First-principles data

Formula, Space group, Case, Theory, Remark, Average volume per atom [A^3/atom], measured
V2IrCo, R-3m, -, HSE06, not the ground state; doubtful, 13.4, -
trigonal ordered In0.125Ga0.375Al0.5N, "P3m1, no. 156", +1.5% uniaxial strain along [0001], HSE06, -, 11.5, -
tetragonal SrAu4Sb4 (strontium gold antimonide), "I4/m, no. 87", -, HSE06, -, 27.9, -
rhombohedral Cu3AuSn6 intermetallic, "R-3m, no. 166", -2% uniaxial strain along [0001], PET-MAD-S 1.6 (machine-learned potential), -, 21.6, -
monoclinic ordered WSe0.25Te1.75, "Pm, no. 6", +1.6% uniaxial strain along [100], rev-vdW-DF2, -, 25.1, -
tetragonal AgMn2GaTe4 (silver manganese gallium telluride), "I-42m, no. 121", -, PBEsol, not the ground state, 29.8, -
CdSiCl6, R-3, -, PBEsol, -, 21.7, -
tetragonal V2Al5Fe intermetallic, "P-4m2, no. 115", -, MACE-MPA-0 (machine-learned potential), not the ground state, 13.9, -
rhombohedral RbI (rubidium iodide), "R3m, no. 160", -, r2SCAN, -, 50.8, RbI (Fm-3m): volume = 49.21 Å³/atom (diffraction)
tetragonal ZrGeO4, "P4/nbm, no. 125", +1% biaxial strain in the (001) plane, r²SCAN+D3(BJ), -, 10.4, unstrained ZrGeO4 (I41/a): volume = 10.41 Å³/atom (diffraction)
trigonal Mg2Ti4CN, "P-3m1, no. 164", -2% uniaxial strain along [0001], r2SCAN, -, 14.8, -
hexagonal TiO2 (titanium oxide), "P6222, no. 180", -, HSE06, -, 19.5, TiO2 (P42/mnm): volume = 10.41 Å³/atom (diffraction)